{"formula": "orthorhombic In3AlP3As", "sg": "Pmm2, #25", "xc": "r²SCAN", "volume [Å³/atom]": 24.9}
{"formula": "Pb2CdZnSe4", "sg": "Pmmm", "xc": "GGA-PBEsol", "volume [Å³/atom]": 24.6}
{"formula": "tetragonal Rb2MnBr4", "sg": "I4/mmm, #139", "xc": "HSE", "remark": "not the ground state", "volume [Å³/atom]": 35.5}
{"formula": "LaPtGa3", "sg": "I4mm", "xc": "GGA-PBEsol", "volume [Å³/atom]": 19.8}
{"formula": "nine-layer rhombohedral barium ruthenium trioxide", "case": "biaxial ε∥ = -2%, (0001) plane", "measured": "unstrained BaRuO3 (R-3m): volume = 13.78 Å³/atom (diffraction)", "xc": "SevenNet-0 (machine-learned potential)", "volume [Å³/atom]": 14.0}
{"formula": "monoclinic CHN5O3", "sg": "Cc, #9", "case": "uniaxial [001] strain of -0.8%", "measured": "unstrained CHN5O3 (Cc): volume = 11.22 Å³/atom (173 K, diffraction)", "xc": "PET-MAD-S 1.6+D3(BJ) (machine-learned potential)", "volume [Å³/atom]": 11.0}
{"formula": "orthorhombic Ca2RuO4 (dicalcium ruthenate)", "sg": "Cmce, #64", "case": "under an applied pressure of 8 GPa", "measured": "Ca2RuO4 (Pbca) at ambient pressure: volume = 12.69 Å³/atom (diffraction)", "xc": "r²SCAN", "volume [Å³/atom]": 11.9}
{"formula": "rhombohedral Ga4Al3As3Sb4", "sg": "R3m, #160", "xc": "GGA-PBEsol", "volume [Å³/atom]": 26.3}
{"formula": "tetragonal Ag2InAsSe4", "sg": "I-4, #82", "xc": "SevenNet-0+D3(BJ) (machine-learned potential)", "volume [Å³/atom]": 27.3}
{"formula": "CS2", "sg": "P42/mnm", "xc": "r2SCAN+D3(BJ)", "volume [Å³/atom]": 26.9}
{"formula": "Co2B", "sg": "I4/mcm", "case": "-1% uniaxial strain along [110]", "measured": "unstrained Co2B (I4/mcm): volume = 8.85 Å³/atom (diffraction)", "xc": "HSE12s", "remark": "doubtful: the cell isn't fully relaxed", "volume [Å³/atom]": 9.5}
{"formula": "trigonal SrGaSiH", "sg": "P3m1, #156", "case": "biaxial ε∥ = +1.2%, (10-10) plane", "measured": "unstrained SrGaSiH (P3m1): volume = 19.00 Å³/atom (diffraction)", "xc": "PET-MAD-S 1.6+D3(BJ) (machine-learned potential)", "volume [Å³/atom]": 18.6}
{"formula": "orthorhombic Pb2MgZnSe4", "sg": "Pmmm, #47", "xc": "vdW-DF2", "volume [Å³/atom]": 28.5}
{"formula": "trigonal Hg5ZnSTe5", "sg": "P3m1, #156", "xc": "PET-OMAD-S (machine-learned potential)", "volume [Å³/atom]": 31.9}
{"formula": "RbN3", "sg": "R-3m", "xc": "MACE-MPA-0 (machine-learned potential)", "volume [Å³/atom]": 23.1}
{"formula": "GaSiSbN4", "sg": "R3", "xc": "r²SCAN", "volume [Å³/atom]": 17.0}
{"formula": "L12 CoPt3", "measured": "volume = 14.06 Å³/atom (diffraction)", "xc": "AM05", "volume [Å³/atom]": 13.9}
{"formula": "hexagonal Hf4GaGeB2", "sg": "P-6m2, #187", "xc": "DFT-LDA", "volume [Å³/atom]": 16.5}
{"formula": "BaCa2GaO4F", "sg": "I4/mcm", "xc": "GGA-PBEsol", "volume [Å³/atom]": 13.4}
{"formula": "cubic Ba2MnNbO6", "sg": "Fm-3m, #225", "case": "in the ferromagnetic phase", "xc": "GGA-PBEsol", "volume [Å³/atom]": 13.0}
{"formula": "Be2SnPbP4", "sg": "I-4", "xc": "PET-OMAD-S (machine-learned potential)", "volume [Å³/atom]": 20.0}
{"formula": "tetragonal Ta4Pt5Pd", "sg": "P4/mmm, #123", "case": "uniaxial [100] strain of +4.5%", "xc": "PET-OMAD-S (machine-learned potential)", "volume [Å³/atom]": 16.0}
{"formula": "rhombohedral Mg5Zn2Se3Te4", "sg": "R3m, #160", "xc": "GGA-PBEsol", "volume [Å³/atom]": 28.7}
{"formula": "SbPbF7", "sg": "P-1", "case": "at 1 GPa", "xc": "r2SCAN+rVV10", "volume [Å³/atom]": 13.2}